Computed values

| Compound | Symmetry | experiment | Theory | Result |
|---|---|---|---|---|
| Tl6SI4 | P4/mnc, tetragonal | a = 9.176, c = 9.588 Å (293 K, diffraction) | PBE+D3 | a-axis lattice constant 9.166 Å; lattice constant c 9.654 Å |
| Rb4Ge(P2Se6)2 | Pca21, orthorhombic | volume 30.18 Å³/atom (293 K, diffraction) | r2SCAN+D3 | mean atomic volume 29.9 Å^3/atom |
| rock-salt BaO | Fm-3m, cubic | zone-centre LO phonon 425 cm⁻¹ (cubic) | revPBE+D3 | frequency of the highest optical mode at Γ with LO–TO splitting 394 1/cm; long-wavelength LO phonon frequency ω_LO 394 1/cm |
| Ba6SbB3S12 | P21/c | - | optB86b-vdW | calculated band gap E_g 2.49 eV |
| EuIrGe3 | I4mm, tetragonal | - | HSE | mean atomic volume 19.8 Å^3/atom |
| fcc Ca | Fm-3m | volume 43.63 Å³/atom (299 K, diffraction) | HSEsol | mean atomic volume 42.5 Å^3/atom |
| hexagonal close-packed Zn | - | a = 2.66, c = 4.937 Å (hcp) | LAK | a-axis lattice constant 2.669 Å; lattice constant c 4.946 Å |
| pyrite-type MnSe2 | - | volume 22.02 Å³/atom (diffraction) | revPBE | mean atomic volume 22.2 Å^3/atom |